DFT results

crystal	space group	case	theory	remark	result	measured
Mg7ZnSe8	Cmmm	-	GGA-PBEsol	doubtful	hole mass (harmonic mean over directions) 0.594 m_e	-
C2 Si1 Ti1	P3m1	-	GGA-PBE	-	mean electron effective mass 0.87 m_e	-
Cu1 Na1 S1	P4/nmm	(001) in-plane biaxial strain of +1%	GGA-PBEsol	-	calculated smallest direct gap 0.319 eV	-
MgIn	P4/mmm	+1% biaxial strain in the (110) plane	PET-OMat-S (machine-learned potential)	doubtful: it relaxed to a cell whose proportions differ from the given one's by over 8%; without LO-TO splitting	highest zone-center phonon frequency 182 cm-1	-
Ge2SiN4	Cc	+1.2% biaxial strain in the (001) plane	GGA-PBEsol	-	longest distance from Ge to its first shell of neighbours 1.883 Å; strain normal to the (001) plane -0.744 %	-
Ge2S3Se	P3m1	-	SevenNet-l3i5+D3(BJ) (machine-learned potential)	-	elastic constant C44 6.89 GPa	-
Mg7Hf	Fm-3m	-	MACE-MPA-0 (machine-learned potential)	-	volume 22.7 Å³/atom	-
N4 Sn3	P31c	-	GGA-PBEsol	-	lowest optical phonon at the zone centre (negative if imaginary) 56.83 cm⁻¹	-
Bi2 Ni3 Sn2	C2/m	-	GGA-PBEsol	-	formation energy -0.13 eV/atom	-
C6 Hf1 Ta5	P-3m1	-	WC	doubtful: it includes the strain energy of another functional's geometry	formation energy -0.74 eV/atom	-
Cd1 Hg1 Te2	P-4m2	uniaxial [100] strain of -2%	GGA-PBEsol	-	volume 34.2 Å³/atom	-
Al3 As2 P1	Imm2	-	r2SCAN+D3(BJ)	-	volume 21.8 Å³/atom	-
Mo1 Se4 W1	P-6m2	(0001) in-plane biaxial strain of -0.8%	GLLB-SC	-	calculated smallest direct gap 1.747 eV	unstrained Mo1 Se4 W1 (alloy, P63/mmc): smallest direct gap 1.56 eV (optical absorption at room temperature)
M'-YTaO4	P2/c	at 5 GPa	GGA-PBE	-	longest distance from Ta to its first shell of neighbours 2.214 Å; change in volume -3.468 %	-
Bi1 Sb1 Te3	-	two-dimensional (2D) nanosheet	PBE+D3(BJ)	-	mean in-plane Young's modulus of the sheet 57.14 N/m	-
CsCl-type HfPt	-	-	GGA-PBE	-	elastic constant C44 49.83 GPa; Poisson's ratio (Hill average) 0.415; longitudinal speed of sound in a polycrystal 3.706 km/s; transverse speed of sound in a polycrystal 1.412 km/s; elastic Debye temperature 180.3 K	-
CoCu	P-6m2	-	SevenNet-l3i5 (machine-learned potential)	-	formation energy 0.12 eV/atom	-
Al2 B1 In1 N4	P3m1	-	LDA	-	mean electron effective mass 0.32 m_e	-
pyrite-type IrO<sub>2</sub>	-	(111) in-plane biaxial strain of -1%	GGA-PBEsol	doubtful	density of states within about 0.4 eV of the Fermi level 0.601 states/eV per atom	-
Fe1 Pd1	R-3m	-	MEAM (force field)	-	volume 13.7 Å³/atom	-
PbVN2	R-3m	-	GGA-PBEsol	-	lattice constant a 2.991 Å; lattice constant c 19.41 Å; density 9.481 g/cm³; mean distance to the nearest neighbour 2.208 Å; shortest distance from N to its first shell of neighbours 2.012 Å; longest distance from N to its first shell of neighbours 2.012 Å	-
S1 Se3 Sn2	-	two-dimensional (2D) nanosheet	rSCAN	doubtful	electron affinity 5.38 eV	-
Al1 Ga1 N1 Sb1	Pmm2	-	r²SCAN	-	volume 18.5 Å³/atom	-
Re1 S4 W1	P-6m2	-	rev-vdW-DF2	-	net magnetic moment 0.06 μB/atom	-